DFT results

According to DFT-PBEsol, Pd3ZnO6 (Cmmm) (-1% uniaxial strain along [010]) has a median optical transition energy of 2.362 eV, a strain energy of 0.923 meV per atom and a stress along the uniaxial loading direction (positive for tension) of -2.530 GPa.
According to PET-MAD-S 1.6 (machine-learned potential), As4Ca2HgMg (I-4m2) has a lowest zone-centre optic mode frequency (negative when imaginary) of -196.3 cm^-1.
At the DFT-HSE06 level, Au2MgSe4Sn (I-4) shows a cell volume per atom of 27.0 Å³ per atom.
At the HSE06+D3 level, SnPt2S4Se2 (P3m1) (-0.75% biaxial strain in the (0001) plane) shows a cell volume per atom of 21.0 Å³ per atom.
At the DFT-PBEsol level, Mn2Ir4TlAl (P4/mmm) (remark: not the ground state) shows a B0 of 224 GPa.
At the DFT-HSE06 level, CrCuTe2 (R-3m) (under 8 GPa pressure) (remark: doubtful: it relaxed to a cell whose proportions differ from the given one's by over 8%) shows a calculated Eg of 0.00 eV.
At the MACE-MPA-0 (machine-learned potential) level, MgPbSe4Zn2 (I-42m) shows a ΔHf of -0.70 eV atom⁻¹.
At the SOGGA11 level, BaGe3Ni (I4mm) (constrained to the BaPtGe3 lattice) shows an electronic DOS in a window of about ±0.2 eV centered on the Fermi energy of 0.454 states/eV per atom.
At the DFT-PBEsol level, S2TlYb (P6_3/mmc) (constrained to the CsYbS2 lattice) (remark: 4f levels left out) shows a shear modulus (VRH average) of 18.64 GPa, an E_VRH of 46.39 GPa, an elastic tensor component C11 of 71.03 GPa, an elastic tensor component C12 of 17.37 GPa and an elastic tensor component C13 of 8.72 GPa.
According to DFT-PBEsol, Au4Nb (I4/mmm) has an electronic DOS in a window of about ±0.2 eV centered on the Fermi energy of 0.484 states/eV per atom.
According to DFT-HSE06, MgCd2Te3 (Cc) has a calculated Eg of 2.09 eV.
According to DFT-PBEsol, FeMn3Sc2 (P6_3/mmc) (remark: without LO-TO splitting) has a highest-frequency Γ mode without LO–TO splitting of 321 cm^-1.
At the LDA+U level, Cm3CdO4 (R-3m) shows a total magnetic moment per atom of 0.00 Bohr magnetons per atom.
At the DFT-r2SCAN level, HfTiTl4Al6 (Amm2) shows an electronic DOS in a window of about ±0.4 eV centered on the Fermi energy of 0.437 states/eV per atom and a total-energy difference E − E(ordered I-42m) of -0.906 meV per atom.
At the DFT-PBEsol level, beta-quartz O2Si shows a cell volume per atom of 13.9 Å³ per atom. In the lab, it shows a volume of 13.23 Å³/atom (diffraction).
At the DFT-HSE06 level, Pb7S3SeTe3 (R3m) (-4.5% biaxial strain in the (10-10) plane) shows a calculated Eg of 0.32 eV.